Computed values

| Crystal | Symmetry | System | expt. | Functional | Remark | Result |
|---|---|---|---|---|---|---|
| Na4Au2SbAs | #38 | (100)-plane biaxial strain: -0.75% | - | PET-OMAD-S (machine-learned potential) | - | strain energy Es 0.483 meV per atom; mean in-plane stress (negative in compression) -0.441 GPa |
| lonsdaleite (C) | - | (0001)-plane biaxial strain: -2% | unstrained C (P63/mmc): volume 5.66 Å³/atom (diffraction) | GGA-PBE | - | V/N 5 Å³ per atom |
| Ti2V2Si3Sn | #6 | - | - | r²SCAN | - | DOS within ~0.2 eV of EF 0.672 states/eV per atom |
| Ir4CdAlB4 | C2/m | - | - | GGA-PBEsol | - | DOS within ~0.2 eV of EF 0.239 states/eV per atom |
| Ti3GeO8 | #6 | - | - | GGA-PBEsol | doubtful | conduction-band effective mass 1.57 m0 |
| Ag5CuSn2 | Pmm2 | +2.4% uniaxial strain along [100] | - | PET-MAD-S 1.6 (machine-learned potential) | - | strain energy Es 2.052 meV per atom; stress along the uniaxial loading direction (positive for tension) 1.476 GPa |
| ordered Hf0.75Ti0.25S2 | - | 2D sheet, +1% equibiaxial in-plane strain | - | MACE-MPA-0+D3(BJ) (machine-learned potential) | - | strain energy Es 2.428 meV per atom; average in-plane stress (tensile positive) 1.036 N/m |
| CrFe2CoNi8 | #123 | - | - | MEAM (force field) | - | B0 187 GPa |
| CaSi2 | P4332 | on the lattice of SrSi2 | unstrained CaSi2 (6-layer polytype, R-3m): band gap 0 eV (metallic, no gap) | rVV10 | - | calculated energy gap 0.0 eV |
| CdZn3S2Se2 | #156 | +2.4% uniaxial strain parallel to [1-100] | - | GGA-PBE | - | cell length a 4.076 Å; lattice parameter c 13.24 Å; mass density 4.704 g/cc; nearest-neighbor distance averaged over all atoms 2.443 Å; min. Se–1NN distance 2.471 Å; first-shell Se bond distance (max.) 2.604 Å |
| VGeSi | #43 | +0.75% uniaxial strain parallel to [100] | - | SCAN | - | DOS within ~0.2 eV of EF 0.555 states/eV per atom |
| Cd2AsI | R-3m | - | - | GGA-PBEsol | doubtful: it includes the strain energy of another functional's geometry | enthalpy of formation -0.2 eV atom⁻¹ |
| HfZrN2Br2 | - | 2D sheet | - | LDA | - | nearest-neighbor distance averaged over all atoms 2.352 Å; thickness between the outermost atoms 6.457 Å; cell length a 3.577 Å; Br-site bond length averaged over the 12 nearest neighbours 3.284 Å |
| ScTaPb2Ge2 | #5 | (100)-plane biaxial strain: +4.5% | - | LDA | - | calculated energy gap 0.0 eV |
| Fe2Co4InSb | R-3m | +4.5% shear strain between [11-20] and [1-100] | - | GGA-PBE | - | net spin moment 1.4 μB per atom |
| Hf2Zr3VN6 | #5 | -3% uniaxial strain parallel to [010] | - | r²SCAN | - | V/N 11 Å³ per atom |
| gamma-Si3N4 | Fd-3m | - | formation enthalpy -776 kJ/mol, or -1.149 eV/atom (powder, oxide melt drop solution calorimetry) | PET-OMAD-S (machine-learned potential) | - | enthalpy of formation -1.2 eV atom⁻¹ |
| ZnSiN2 | #160 | -0.75% uniaxial strain parallel to [11-20] | - | GGA-PBEsol | - | calculated Eg^dir 0.676 eV |
| NaHSeO4 | P21/c | +1.2% uniaxial strain along [001] | - | GGA-PBE | - | calculated energy gap 3.6 eV |
| ScB4N5 | #160 | - | - | SevenNet-0 (machine-learned potential) | - | V/N 7 Å³ per atom |
| LuTaO4 | P2/c | +0.75% uniaxial strain along [100] | - | GGA-PBE | doubtful | conduction-band effective mass 1.70 m0 |
| PbHgSSe | #25 | under 4.5 GPa | - | GGA-PBEsol | - | first-shell Pb bond distance (max.) 2.867 Å; volume strain εV -9.308 % |
| In5PAs4 | I-4m2 | - | - | MACE-MPA-0 (machine-learned potential) | - | min. optical phonon freq. at Γ (imag. as negative) 44.84 1/cm |
| NiPt | #166 | - | NiPt (P4/mmm): formation enthalpy -19 kJ/mol (298 K, calorimetry) | LDA | - | enthalpy of formation 0.0 eV atom⁻¹ |
| NbSiO4 | #3 | - | - | r²SCAN | - | mass density 2.959 g/cc; nearest-neighbor distance averaged over all atoms 1.688 Å; cell length a 5.600 Å; lattice parameter b 6.413 Å; lattice parameter c 8.671 Å; conventional unit cell angle β 90.88 deg |
| TaWNbAsP2 | Cm | - | - | MACE-MPA-0 (machine-learned potential) | - | modulus of rigidity (Hill average) 123.5 GPa; polycrystalline Young's modulus (Hill) 315.7 GPa; polycrystalline Poisson's ratio ν (Hill average) 0.279; longitudinal sound velocity vl (polycrystalline) 6.173 km s⁻¹; vt (polycrystal) 3.420 km s⁻¹; elastic-constant Debye temperature TD 454.1 K |
| ordered Zr0.25Ti0.75O2 | #10 | (010)-plane biaxial strain: -1% | - | GGA-PBEsol | - | min. optical phonon freq. at Γ (imag. as negative) -111.6 1/cm; average high-frequency dielectric constant 7.191; directionally averaged long-wavelength refractive index 2.682 |
| RuCo3Si4 | R3 | - | - | TPSS | doubtful: it includes the strain energy of another functional's geometry | enthalpy of formation -0.6 eV atom⁻¹ |
| Bi2Te3 | - | sheet | - | PBEsol+D3(BJ) | - | min. optical phonon freq. at Γ (imag. as negative) 40.70 1/cm |
| Ru2RhCo | #25 | - | - | GGA-PBEsol | - | DOS within ~0.4 eV of EF 1.190 states/eV per atom; maximum spin magnetic moment on a single atom 1.124 μ_B |
| ZrTiTaN3 | #164 | P-3m1 configuration, 0% heteroatomic pairs | - | GGA-PBE | - | DOS within ~0.4 eV of EF 0.399 states/eV per atom |
| Ta2NbC3 | #187 | -3% uniaxial strain parallel to [0001] | - | r²SCAN | - | mass density 10.53 g/cc; average transverse strain 0.644 % |